Relaxed structures from a DFT study of B on Se's site in Sb2Se3 (Pnma)

They can include metastable forms and reference structures, such as a clean host or a free molecule. Learned potentials proposed many of the starting structures, and made any amorphous part.

A periodic cell (BSb48Se71, charge +4, atomic moments summing to 0.6 μB), relaxed in r2SCAN+rVV10:
120
Lattice="0 11.9659 11.609 0 11.9659 -11.609 -12.0115 0 11.609" pbc="T T T"
Se -0.739 10.946 -7.312
Se -0.639 14.932 -7.23
Sb -1.845 12.714 -5.687
Sb -1.818 8.867 -5.271
Sb -6.41 10.963 -3.809
Se -2.483 10.934 -3.617
Se -2.54 6.927 -3.498
Se -8.565 10.969 -2.25
Sb -0.308 2.959 -2.039
Sb -0.293 6.97 -2.005
Sb -0.346 11.003 -1.961
Sb -0.342 18.86 -1.955
Se -5.4 8.954 -1.545
Se -5.371 12.937 -1.495
Se -5.37 16.944 -1.499
Se -1.635 13.033 -0.798
Se -1.627 16.833 -0.78
Se -1.505 4.969 -0.656
Se -1.525 9.014 -0.685
Se -1.518 20.85 -0.678
Sb -7.752 12.961 -0.462
Sb -7.758 8.964 -0.435
Sb -4.302 14.944 0.43
Sb -4.285 6.961 0.451
Sb -4.262 10.961 0.466
Sb -4.263 18.929 0.476
Se -10.504 10.952 0.587
Se -6.663 6.978 1.496
Se -6.636 10.944 1.504
Se -6.668 14.944 1.499
Sb -11.746 12.967 1.824
Se -3.502 4.966 2.238
Se -3.456 8.956 2.249
Se -3.46 12.944 2.235
Se -3.467 16.947 2.238
Se -3.456 20.933 2.248
Se -9.443 12.846 3.361
Se -9.449 17.018 3.358
Se -9.577 9.031 3.551
Sb -5.665 4.969 3.84
Sb -5.627 8.99 3.797
Sb -5.617 12.953 3.819
Sb -5.628 16.941 3.824
Sb -5.629 20.906 3.791
Se -0.744 6.953 4.299
Se -0.655 10.945 4.28
Se -0.64 14.925 4.321
Se -0.65 18.903 4.277
Sb -9.24 14.93 4.995
Se -4.476 2.973 5.194
Se -4.475 6.951 5.187
Se -4.478 10.961 5.2
Se -4.447 14.948 5.182
Se -4.485 18.929 5.202
Se -4.479 22.936 5.186
Sb -10.285 10.99 5.304
Sb -10.285 18.863 5.293
Sb -10.297 7.015 5.398
Sb -1.835 5.18 5.931
B -11.371 14.927 5.945
Sb -1.82 9.018 6.35
Sb -1.767 12.943 6.274
Sb -1.77 16.909 6.273
Se -7.577 0.987 6.399
Se -7.578 4.953 6.399
Se -7.558 8.946 6.419
Se -7.544 12.967 6.428
Se -7.545 16.922 6.43
Se -7.568 20.939 6.421
Se -11.523 13.224 7.083
Se -11.516 16.636 7.088
Se -11.376 4.977 7.299
Se -11.382 8.97 7.261
Sb -6.391 2.971 7.742
Sb -6.409 6.948 7.801
Sb -6.353 14.941 7.819
Sb -6.415 10.878 7.871
Sb -6.419 19.001 7.862
Se -2.482 6.951 8.003
Se -2.541 10.967 8.117
Se -2.534 14.928 8.075
Se -8.549 2.971 9.342
Se -8.57 6.944 9.352
Se -8.591 10.947 9.379
Se -8.528 14.942 9.376
Se -8.591 18.935 9.382
Sb -0.29 10.92 9.597
Se -5.407 8.964 10.048
Se -5.392 12.936 10.112
Sb -11.98 14.932 10.14
Se -5.393 16.949 10.119
Se -1.502 12.924 10.954
Sb -7.75 4.954 11.143
Sb -7.762 8.948 11.165
Sb -7.759 12.944 11.191
Sb -7.764 16.939 11.191
Sb -4.295 14.95 12.032
Sb -4.281 10.974 12.057
Se -10.474 2.966 12.165
Se -10.508 6.943 12.187
Se -10.552 10.948 12.262
Se -10.547 18.912 12.267
Se -10.513 14.926 12.374
Se -6.641 6.974 13.11
Se -6.66 10.936 13.095
Se -6.666 14.941 13.102
Sb -11.75 4.931 13.425
Sb -11.741 8.956 13.477
Sb -11.733 20.907 13.49
Sb -11.758 12.858 13.825
Se -3.498 12.952 13.845
Sb -11.756 17.004 13.819
Se -9.591 8.865 15.157
Se -9.517 12.926 15.172
Se -9.519 16.924 15.175
Sb -5.667 12.959 15.444
Sb -10.301 10.878 17.006
Sb -10.255 14.928 17.011
Se -11.383 8.923 18.874
Se -11.379 12.914 18.919

A periodic cell (BSb24Se35, charge +4, atomic moments summing to 0.6 μB), relaxed in r2SCAN+rVV10 with forces of up to 0.20 eV/Å left:
60
Lattice="0 0 -11.609 0 -11.9659 0 -12.0115 0 0" pbc="T T T"
Sb -4.26 -8.966 -11.256
Sb -4.246 -1.087 -11.264
Sb -4.172 -5.022 -11.19
Se -10.451 -8.977 -10.912
Se -10.327 -5.006 -10.863
Se -10.43 -1.067 -10.91
Se -6.6 -8.992 -10.114
Se -6.588 -1.058 -10.114
Se -6.506 -5.023 -10.035
Sb -11.71 -6.94 -9.707
Sb -11.698 -3.072 -9.657
Sb -11.687 -10.999 -9.574
Se -3.516 -11 -9.415
Se -3.338 -7.046 -9.414
Se -3.344 -2.999 -9.411
Se -9.413 -10.985 -8.126
Se -9.547 -7.039 -8.005
Se -9.529 -2.98 -8.007
Sb -5.758 -10.996 -7.903
Sb -5.518 -6.947 -7.932
Sb -5.51 -3.021 -7.883
Se -0.616 -8.946 -7.356
Se -0.605 -1.042 -7.324
Se -0.655 -4.979 -7.15
Sb -2.373 -10.935 -6.613
Se -4.402 -4.992 -6.451
Se -4.492 -9.067 -6.409
Sb -10.167 -9.003 -6.368
Sb -10.154 -1.032 -6.35
Se -4.472 -0.927 -6.408
Sb -10.26 -5.02 -6.034
Sb -1.68 -3.027 -5.408
Sb -1.714 -6.978 -5.333
Se -7.572 -11.054 -5.158
Se -7.503 -7.096 -5.24
Se -7.499 -3.042 -5.243
B -2.184 -10.91 -4.314
Se -11.33 -7.013 -4.283
Se -11.323 -2.984 -4.295
Sb -6.35 -5.066 -3.947
Sb -6.371 -9.07 -3.818
Sb -6.344 -1.062 -3.842
Se -2.327 -9.178 -3.477
Se -2.441 -5.004 -3.536
Se -2.256 -0.687 -3.514
Se -8.496 -5.03 -2.297
Se -8.507 -1.068 -2.254
Se -8.531 -9.008 -2.235
Sb -0.169 -4.975 -2.175
Sb -0.06 -9.059 -1.681
Sb -0.055 -0.887 -1.658
Se -5.34 -11.012 -1.534
Se -5.302 -6.996 -1.512
Se -5.29 -3.06 -1.515
Se -1.358 -7.023 -0.687
Se -1.399 -2.907 -0.735
Sb -7.703 -7.03 -0.501
Sb -7.698 -3.051 -0.523
Sb -7.686 -11.038 -0.441
Se -1.45 -10.933 -0.409

A periodic cell (BSb24Se35, charge +3), relaxed in r2SCAN+rVV10:
60
Lattice="0 0 -11.609 0 -11.9659 0 -12.0115 0 0" pbc="T T T"
Sb -4.263 -8.886 -11.223
Sb -4.226 -4.934 -11.188
Sb -4.197 -0.939 -11.224
Se -10.454 -8.926 -10.869
Se -10.484 -1.165 -10.923
Se -10.396 -5.058 -10.841
Se -6.624 -8.885 -10.113
Se -6.6 -0.956 -10.123
Se -6.562 -4.854 -9.969
Sb -11.948 -3.051 -9.821
Sb -11.813 -7.062 -9.624
Se -3.466 -10.892 -9.365
Se -3.426 -6.944 -9.375
Se -3.396 -2.881 -9.363
Sb -11.814 -11.043 -9.31
Se -9.458 -11.057 -8.271
Se -9.511 -6.976 -8.093
Se -9.616 -3.025 -8.06
Sb -5.737 -10.893 -7.981
Sb -5.624 -2.993 -7.989
Sb -5.654 -6.849 -7.913
Se -0.559 -9.098 -7.445
Se -0.68 -0.998 -7.383
Se -0.718 -5.075 -7.148
Sb -10.148 -8.973 -6.462
Se -4.588 -8.912 -6.477
Se -4.491 -4.9 -6.453
Se -4.555 -0.785 -6.373
Sb -10.284 -1.167 -6.324
Sb -10.192 -5.006 -6.149
Sb -2.467 -11.101 -5.862
Sb -1.698 -6.951 -5.333
Sb -1.675 -3.322 -5.333
Se -7.658 -10.964 -5.171
Se -7.546 -6.952 -5.242
Se -7.513 -2.947 -5.221
Se -11.262 -7.15 -4.523
Se -11.276 -2.999 -4.406
Sb -6.286 -8.987 -4.082
Sb -6.291 -4.947 -3.949
Sb -6.371 -0.953 -3.841
Se -2.721 -9.362 -3.641
Se -2.247 -0.636 -3.616
Se -2.279 -5.134 -3.516
B -2.116 -10.914 -2.643
Se -8.5 -8.903 -2.252
Se -8.502 -4.934 -2.32
Se -8.537 -0.941 -2.232
Sb -11.437 -8.33 -1.681
Sb -11.701 -5.406 -1.602
Se -5.391 -10.894 -1.489
Se -5.303 -6.871 -1.475
Se -5.291 -2.938 -1.539
Sb -12.004 -1.082 -1.549
Se -1.461 -10.943 -0.809
Sb -7.75 -6.953 -0.583
Se -1.504 -2.914 -0.589
Se -1.511 -6.977 -0.506
Sb -7.698 -2.925 -0.546
Sb -7.725 -10.929 -0.392

A periodic cell (BSb48Se71, charge +3), relaxed in r2SCAN+rVV10:
120
Lattice="0 11.9659 11.609 0 11.9659 -11.609 -12.0115 0 11.609" pbc="T T T"
Se -0.683 14.844 -7.449
Se -0.751 10.943 -7.347
Sb -2.482 12.897 -5.838
Sb -1.666 8.735 -5.536
Sb -6.408 10.974 -3.802
Se -2.515 6.87 -3.568
Se -2.305 11.283 -3.629
Se -2.65 14.571 -3.59
B -2.173 12.963 -2.637
Se -8.57 10.983 -2.219
Sb -0.293 6.879 -2.034
Sb -0.296 2.919 -1.898
Sb -0.034 10.8 -1.594
Se -5.361 8.97 -1.539
Se -5.403 12.98 -1.491
Se -5.328 16.973 -1.439
Se -1.528 12.841 -0.789
Se -1.532 4.927 -0.651
Se -1.549 8.869 -0.723
Se -1.585 16.906 -0.587
Sb -7.749 8.995 -0.5
Se -1.545 21.032 -0.508
Sb -7.738 12.953 -0.373
Sb -4.266 6.982 0.44
Sb -4.266 10.967 0.432
Sb -4.256 14.95 0.469
Sb -4.247 18.908 0.471
Se -10.507 10.882 0.615
Se -6.627 6.985 1.528
Se -6.658 10.962 1.473
Se -6.633 14.943 1.515
Se -6.586 18.967 1.657
Sb -11.747 12.946 2.015
Se -3.474 4.989 2.238
Se -3.472 8.987 2.242
Se -3.463 12.932 2.264
Se -3.458 16.891 2.29
Se -3.44 20.953 2.286
Se -9.475 12.864 3.404
Se -9.523 16.839 3.528
Se -9.581 8.974 3.588
Sb -5.68 20.839 3.645
Sb -5.69 5.059 3.692
Sb -5.649 8.99 3.801
Sb -5.64 12.928 3.833
Sb -5.649 16.906 3.812
Se -0.605 10.914 4.233
Se -0.609 14.885 4.235
Se -0.703 6.926 4.343
Se -0.686 18.885 4.393
Se -4.616 2.985 5.146
Se -4.501 6.984 5.155
Sb -10.31 10.932 5.169
Se -4.462 10.96 5.215
Sb -10.317 14.937 5.187
Se -4.478 14.905 5.226
Se -4.516 18.923 5.17
Se -4.577 23.079 5.232
Sb -10.303 18.882 5.449
Sb -10.259 6.981 5.463
Sb -1.768 5.201 6.113
Se -7.565 4.995 6.408
Se -7.537 8.955 6.42
Sb -1.777 12.838 6.384
Se -7.58 12.916 6.432
Sb -1.82 16.826 6.377
Se -7.579 16.906 6.411
Se -7.561 20.946 6.421
Se -7.636 1.014 6.467
Sb -1.836 8.919 6.457
Se -11.402 16.841 7.096
Se -11.383 4.879 7.283
Se -11.403 8.933 7.277
Sb -6.368 2.98 7.72
Sb -6.324 6.956 7.736
Sb -6.318 10.938 7.72
Sb -6.319 14.918 7.668
Sb -6.366 18.934 7.725
Se -2.405 6.938 8.068
Se -2.526 14.838 8.133
Se -2.503 10.912 8.181
Se -8.511 6.972 9.327
Se -8.527 18.94 9.329
Se -8.529 3.01 9.368
Se -8.492 10.938 9.368
Se -8.486 14.924 9.373
Sb -0.269 10.932 9.865
Sb -11.522 15.584 10.019
Sb -11.776 18.498 10.008
Se -5.316 8.936 10.149
Se -5.349 12.945 10.148
Se -5.343 16.958 10.106
Se -1.567 12.955 11.019
Sb -7.765 4.942 11.077
Sb -7.731 8.971 11.121
Sb -7.739 16.938 11.119
Sb -7.723 12.931 11.18
Sb -4.233 10.934 12.041
Sb -4.276 14.958 12.009
Se -10.515 2.929 12.213
Se -10.456 6.849 12.217
Se -10.532 10.837 12.281
Se -10.448 18.925 12.349
Se -10.441 15.005 12.393
Se -6.633 10.927 13.122
Se -6.65 14.973 13.081
Sb -11.913 20.97 13.396
Sb -11.731 4.89 13.531
Sb -11.652 8.819 13.59
Sb -11.697 16.885 13.741
Se -3.545 12.977 13.881
Sb -11.842 12.857 14.028
Se -9.5 12.932 15.12
Se -9.527 8.852 15.151
Se -9.527 16.989 15.224
Sb -5.785 12.986 15.33
Sb -10.275 10.82 17.041
Sb -10.256 14.862 17.025
Se -11.328 8.948 18.841
Se -11.331 12.886 18.86

A periodic cell (BSb24Se35, charge +3), relaxed in r2SCAN+rVV10 with forces of up to 0.16 eV/Å left:
60
Lattice="0 0 -11.609 0 -11.9659 0 -12.0115 0 0" pbc="T T T"
Sb -4.333 -4.971 -11.068
Sb -4.333 -8.959 -11.046
Se -10.641 -5.009 -10.962
Se -10.646 -1.024 -10.971
Sb -4.326 -0.97 -11.045
Se -10.58 -9.031 -10.818
Se -6.7 -8.956 -9.991
Se -6.688 -5 -9.987
Se -6.671 -0.985 -9.959
Sb -11.844 -3.011 -9.744
Sb -11.899 -11.024 -9.489
Sb -11.872 -6.984 -9.484
Se -3.503 -2.992 -9.27
Se -3.521 -10.938 -9.238
Se -3.519 -6.978 -9.245
Se -9.567 -11.171 -8.209
Se -9.526 -6.861 -8.208
Se -9.734 -3.017 -8.003
Sb -5.676 -2.965 -7.726
Sb -5.702 -10.918 -7.637
Sb -5.681 -6.976 -7.642
Se -0.646 -9.005 -7.305
Se -0.775 -4.996 -7.266
Se -0.798 -1.036 -7.249
Sb -9.138 -9.034 -6.671
Se -4.549 -4.957 -6.29
Se -4.539 -0.965 -6.306
Se -4.527 -8.944 -6.219
Sb -10.338 -5.057 -6.199
Sb -10.361 -1.035 -6.186
B -11.27 -8.995 -5.799
Sb -1.922 -11.19 -5.656
Sb -1.91 -6.793 -5.668
Se -7.609 -11.064 -5.077
Se -7.64 -3.022 -5.106
Sb -1.888 -3.02 -5.143
Se -7.628 -6.98 -5.043
Se -11.552 -10.684 -4.587
Se -11.528 -7.31 -4.609
Se -11.424 -3.031 -4.296
Sb -6.454 -9.015 -3.728
Sb -6.469 -4.963 -3.666
Sb -6.464 -1.095 -3.68
Se -2.503 -5.11 -3.533
Se -2.52 -0.938 -3.542
Se -8.628 -8.99 -2.143
Se -8.631 -4.974 -2.115
Se -8.618 -1.015 -2.12
Sb -0.307 -5.044 -1.911
Sb -0.312 -0.941 -1.942
Sb -0.018 -8.962 -1.498
Se -5.425 -10.972 -1.398
Se -5.431 -6.971 -1.415
Se -5.441 -2.992 -1.362
Se -1.636 -10.864 -0.736
Se -1.564 -2.987 -0.747
Se -1.608 -7.048 -0.639
Sb -7.789 -10.976 -0.343
Sb -7.789 -6.992 -0.335
Sb -7.822 -3.004 -0.303

A periodic cell (BSb48Se71, charge +3), relaxed in r2SCAN+rVV10:
120
Lattice="0 11.9659 11.609 0 11.9659 -11.609 -12.0115 0 11.609" pbc="T T T"
Se -0.719 10.945 -7.355
Se -0.593 14.939 -7.35
Sb -1.802 12.774 -5.777
Sb -1.817 8.908 -5.287
Sb -6.411 10.969 -3.827
Se -2.462 11.014 -3.665
Se -2.548 6.965 -3.523
Se -8.557 10.954 -2.25
Sb -0.333 2.971 -2.043
Sb -0.305 6.987 -2.014
Sb -0.344 11.029 -2.006
Sb -0.335 18.848 -1.999
Se -5.367 8.992 -1.467
Se -5.377 12.947 -1.505
Se -5.376 16.941 -1.509
Se -1.623 13.048 -0.8
Se -1.615 16.83 -0.789
Se -1.534 4.991 -0.687
Se -1.525 9.051 -0.716
Se -1.524 20.827 -0.717
Sb -7.747 12.958 -0.453
Sb -7.753 8.971 -0.427
Sb -4.27 6.978 0.443
Se -10.534 10.946 0.542
Sb -4.268 10.969 0.453
Sb -4.285 14.95 0.468
Sb -4.267 18.933 0.457
Se -6.644 6.968 1.495
Se -6.63 10.974 1.526
Se -6.671 14.945 1.494
Sb -11.758 12.97 1.843
Se -3.47 8.968 2.241
Se -3.465 20.925 2.243
Se -3.475 4.97 2.251
Se -3.469 12.971 2.265
Se -3.472 16.925 2.265
Se -9.444 12.812 3.296
Se -9.451 17.067 3.297
Se -9.576 9.023 3.518
Sb -5.645 4.966 3.826
Sb -5.649 8.98 3.793
Sb -5.64 12.956 3.832
Sb -5.645 16.94 3.837
Sb -5.65 20.915 3.79
Se -0.721 6.967 4.261
Se -0.665 10.955 4.267
Se -0.65 14.939 4.32
Se -0.655 18.92 4.257
Sb -9.086 14.938 4.861
Se -4.472 2.979 5.213
Se -4.484 6.964 5.182
Se -4.482 10.949 5.189
Se -4.476 14.947 5.214
Se -4.485 18.945 5.19
Se -4.489 22.926 5.177
Sb -10.266 11.021 5.275
Sb -10.263 18.848 5.271
Sb -10.299 7.026 5.37
Sb -1.799 5.145 5.847
B -11.212 14.936 5.763
Sb -1.816 9.001 6.325
Sb -1.78 12.951 6.257
Sb -1.781 16.929 6.252
Se -7.582 0.988 6.407
Se -7.581 4.968 6.41
Se -7.57 8.951 6.407
Se -7.569 20.937 6.405
Se -7.516 12.897 6.464
Se -7.513 16.993 6.46
Se -11.469 13.256 6.965
Se -11.462 16.623 6.967
Se -11.382 8.998 7.239
Se -11.387 4.992 7.282
Sb -6.403 2.975 7.767
Sb -6.407 6.95 7.787
Sb -6.368 10.879 7.82
Sb -6.336 14.942 7.806
Sb -6.365 19.005 7.822
Se -2.459 6.895 7.957
Se -2.544 10.95 8.085
Se -2.545 14.944 8.051
Se -8.559 2.974 9.353
Se -8.557 6.967 9.359
Se -8.537 10.927 9.379
Se -8.521 14.946 9.355
Se -8.54 18.959 9.376
Sb -0.301 10.924 9.588
Se -5.368 8.936 10.137
Se -5.363 12.945 10.104
Sb -11.97 14.938 10.12
Se -5.362 16.948 10.099
Se -1.53 12.93 10.919
Sb -7.745 4.962 11.155
Sb -7.752 8.948 11.182
Sb -7.738 12.941 11.163
Sb -7.734 16.949 11.161
Sb -4.266 10.955 12.048
Sb -4.269 14.952 12.041
Se -10.508 2.979 12.163
Se -10.539 6.975 12.152
Se -10.539 10.978 12.241
Se -10.533 18.898 12.245
Se -10.503 14.932 12.355
Se -6.631 6.946 13.13
Se -6.64 10.957 13.099
Se -6.642 14.946 13.098
Sb -11.767 4.951 13.441
Sb -11.725 8.983 13.467
Sb -11.72 20.904 13.462
Sb -11.749 12.867 13.798
Sb -11.75 17.012 13.792
Se -3.479 12.963 13.856
Se -9.577 8.892 15.128
Se -9.518 12.943 15.166
Se -9.52 16.927 15.167
Sb -5.648 12.967 15.434
Sb -10.304 10.883 16.979
Sb -10.276 14.939 17.017
Se -11.384 8.921 18.859
Se -11.39 12.924 18.907

A periodic cell (BSb24Se35, charge +5), relaxed in r2SCAN+rVV10 with forces of up to 0.11 eV/Å left:
60
Lattice="0 0 -11.609 0 -11.9659 0 -12.0115 0 0" pbc="T T T"
Sb -4.353 -8.941 -11.164
Sb -4.27 -5.024 -11.029
Sb -4.264 -0.922 -11.047
Se -10.591 -5.023 -10.901
Se -10.582 -1.035 -10.914
Se -10.506 -9.033 -10.827
Se -6.704 -8.967 -10.066
Se -6.681 -4.918 -10.094
Se -6.658 -1.06 -10.073
Sb -11.844 -3.018 -9.736
Sb -11.774 -11.026 -9.454
Sb -11.803 -7.004 -9.478
Se -3.472 -10.937 -9.345
Se -3.491 -6.974 -9.32
Se -3.416 -2.991 -9.294
Se -9.464 -11.085 -8.103
Se -9.479 -6.953 -8.138
Se -9.739 -3.022 -7.929
Sb -5.582 -2.95 -7.796
Sb -5.654 -10.92 -7.738
Sb -5.673 -6.963 -7.7
Se -0.665 -9.014 -7.168
Se -0.782 -5.021 -7.249
Se -0.788 -1.033 -7.213
Sb -9.36 -9.033 -6.407
Se -4.472 -8.938 -6.377
Se -4.529 -4.993 -6.306
Se -4.499 -0.907 -6.348
Sb -10.358 -5.048 -6.167
Sb -10.372 -1.099 -6.11
Sb -1.965 -11.264 -5.581
Sb -1.955 -6.731 -5.589
B -11.53 -9.002 -5.518
Se -7.633 -10.859 -5.233
Se -7.646 -7.118 -5.213
Se -7.592 -3.008 -5.152
Sb -1.904 -3.022 -5.14
Se -11.628 -10.713 -4.419
Se -11.613 -7.283 -4.429
Se -11.429 -3.046 -4.284
Sb -6.39 -8.985 -3.776
Sb -6.544 -4.924 -3.653
Sb -6.555 -1.1 -3.603
Se -2.53 -5.044 -3.478
Se -2.532 -1.004 -3.488
Se -8.571 -8.983 -2.196
Se -8.717 -5.025 -2.177
Se -8.726 -0.956 -2.17
Sb -0.326 -5.043 -1.867
Sb -0.324 -0.953 -1.886
Se -5.525 -2.99 -1.741
Sb -11.994 -8.975 -1.477
Se -5.424 -6.93 -1.456
Se -5.419 -11.004 -1.448
Se -1.593 -10.878 -0.68
Se -1.554 -2.994 -0.66
Se -1.577 -7.061 -0.607
Sb -7.788 -10.955 -0.375
Sb -7.797 -6.997 -0.388
Sb -7.835 -3.01 -0.395

A periodic cell (BSb48Se71, charge +5), relaxed in r2SCAN+rVV10:
120
Lattice="0 11.9659 11.609 0 11.9659 -11.609 -12.0115 0 11.609" pbc="T T T"
Se -0.742 10.947 -7.259
Se -0.643 14.938 -7.124
Sb -1.863 12.668 -5.595
Sb -1.819 8.841 -5.258
Sb -6.417 10.982 -3.8
Se -2.494 10.894 -3.569
Se -2.523 6.911 -3.479
Se -8.566 11.008 -2.233
Sb -0.31 2.963 -2.008
Sb -0.292 6.942 -1.964
Sb -0.344 10.979 -1.909
Sb -0.338 18.88 -1.914
Se -5.425 8.931 -1.616
Se -5.344 12.957 -1.466
Se -5.348 16.963 -1.513
Se -1.626 13.033 -0.78
Se -1.615 16.837 -0.764
Se -1.498 4.961 -0.61
Se -1.521 8.981 -0.645
Se -1.509 20.884 -0.646
Sb -7.757 8.976 -0.436
Sb -7.74 12.98 -0.448
Sb -4.303 14.96 0.363
Sb -4.264 6.961 0.491
Sb -4.223 10.99 0.516
Se -10.476 10.986 0.627
Sb -4.204 18.923 0.55
Se -6.655 7.012 1.504
Se -6.616 10.934 1.508
Se -6.631 14.978 1.496
Sb -11.717 12.987 1.863
Se -3.426 12.959 2.209
Se -3.444 16.987 2.24
Se -3.496 4.982 2.255
Se -3.432 8.97 2.283
Se -3.438 20.954 2.277
Se -9.441 12.893 3.435
Se -9.411 16.97 3.422
Se -9.575 9.043 3.587
Sb -5.602 9.021 3.826
Sb -5.59 12.987 3.792
Sb -5.602 20.935 3.815
Sb -5.664 4.988 3.863
Sb -5.614 16.977 3.855
Se -0.645 10.949 4.295
Se -0.634 14.927 4.317
Se -0.636 18.909 4.295
Se -0.743 6.941 4.353
Sb -9.345 14.9 5.145
Se -4.401 14.988 5.133
Se -4.46 2.985 5.186
Se -4.467 6.952 5.221
Se -4.478 11.015 5.215
Se -4.48 18.967 5.233
Se -4.471 22.973 5.21
Sb -10.291 18.898 5.341
Sb -10.283 6.978 5.413
Sb -10.298 10.929 5.366
Sb -1.858 5.223 6.027
B -11.493 14.927 6.114
Sb -1.771 12.955 6.282
Se -7.579 13.17 6.312
Sb -1.766 16.906 6.282
Se -7.582 1.001 6.388
Se -7.592 4.923 6.387
Se -7.539 8.923 6.434
Sb -1.817 9.044 6.359
Se -7.553 16.897 6.387
Se -7.554 20.962 6.441
Se -11.557 13.209 7.201
Se -11.549 16.655 7.205
Se -11.368 4.967 7.297
Se -11.376 8.958 7.269
Sb -6.388 2.968 7.738
Sb -6.416 6.905 7.787
Sb -6.36 14.999 7.827
Sb -6.439 19.05 7.932
Sb -6.452 10.804 7.981
Se -2.494 7.003 8.052
Se -2.525 10.986 8.129
Se -2.524 14.937 8.088
Se -8.534 2.974 9.349
Se -8.583 6.927 9.342
Se -8.665 11.01 9.367
Se -8.514 14.979 9.391
Se -8.621 18.938 9.397
Sb -0.285 10.944 9.626
Se -5.469 9.053 9.885
Se -5.392 12.958 10.137
Sb -11.963 14.932 10.159
Se -5.391 16.976 10.154
Se -1.493 12.937 10.992
Sb -7.732 4.968 11.133
Sb -7.797 8.961 11.128
Sb -7.76 12.972 11.221
Sb -7.764 16.959 11.231
Sb -4.302 14.978 12.032
Sb -4.274 11.042 12.091
Se -10.446 2.958 12.176
Se -10.483 6.923 12.224
Se -10.545 10.919 12.284
Se -10.538 18.943 12.294
Se -10.503 14.934 12.392
Se -6.637 7.05 13.044
Se -6.675 10.934 13.075
Se -6.675 14.956 13.107
Sb -11.688 4.912 13.482
Sb -11.73 8.937 13.511
Sb -11.727 20.939 13.504
Sb -11.749 12.862 13.838
Sb -11.753 17.017 13.826
Se -3.507 12.966 13.859
Se -9.581 8.854 15.193
Se -9.505 12.924 15.176
Se -9.507 16.934 15.169
Sb -5.687 12.98 15.477
Sb -10.294 10.907 17.031
Sb -10.25 14.936 17.011
Se -11.382 8.944 18.889
Se -11.374 12.931 18.912

A periodic cell (BSb24Se35, charge +4, atomic moments summing to 0.5 μB), relaxed in r2SCAN+rVV10 with forces of up to 0.11 eV/Å left:
60
Lattice="0 0 -11.609 0 -11.9659 0 -12.0115 0 0" pbc="T T T"
Sb -4.262 -8.915 -11.23
Sb -4.226 -4.946 -11.199
Sb -4.241 -0.929 -11.222
Se -10.464 -8.967 -10.859
Se -10.421 -4.995 -10.93
Se -10.502 -1.099 -10.886
Se -6.614 -8.902 -10.113
Se -6.621 -1.004 -10.142
Se -6.536 -4.894 -9.962
Sb -11.744 -6.976 -9.688
Sb -11.786 -3.055 -9.675
Se -3.475 -10.928 -9.383
Se -3.379 -6.971 -9.414
Se -3.343 -2.905 -9.401
Sb -11.846 -11.009 -9.282
Se -9.497 -11.025 -8.188
Se -9.527 -6.97 -8.067
Se -9.585 -3.001 -8.016
Sb -5.524 -3.014 -7.951
Sb -5.727 -10.923 -7.944
Sb -5.582 -6.859 -7.947
Se -0.586 -9.041 -7.377
Se -0.673 -0.989 -7.354
Se -0.693 -5.077 -7.125
Se -4.558 -8.969 -6.479
Se -4.426 -4.93 -6.452
Sb -10.159 -8.947 -6.417
Se -4.507 -0.803 -6.374
Sb -10.276 -1.104 -6.305
Sb -10.186 -5.004 -6.068
Sb -2.465 -10.985 -5.846
Sb -1.688 -3.246 -5.427
Se -7.526 -6.99 -5.255
Sb -1.66 -6.947 -5.32
Se -7.643 -10.981 -5.184
Se -7.508 -2.977 -5.245
Se -11.271 -7.071 -4.379
Se -11.32 -3.004 -4.378
Sb -6.31 -9.004 -4.027
Sb -6.345 -4.978 -3.882
Sb -6.366 -0.984 -3.877
Se -2.707 -9.34 -3.598
Se -2.181 -0.616 -3.626
Se -2.397 -5.049 -3.535
B -2.122 -10.919 -2.632
Se -8.483 -8.952 -2.257
Se -8.529 -4.976 -2.326
Se -8.53 -0.973 -2.237
Sb -0.163 -5.02 -1.858
Sb -11.457 -8.547 -1.674
Se -5.31 -2.976 -1.55
Sb -11.95 -1.045 -1.583
Se -5.385 -10.929 -1.492
Se -5.318 -6.905 -1.492
Se -1.493 -10.984 -0.772
Se -1.433 -6.996 -0.67
Se -1.482 -2.968 -0.711
Sb -7.75 -6.99 -0.568
Sb -7.708 -2.966 -0.551
Sb -7.719 -10.974 -0.392
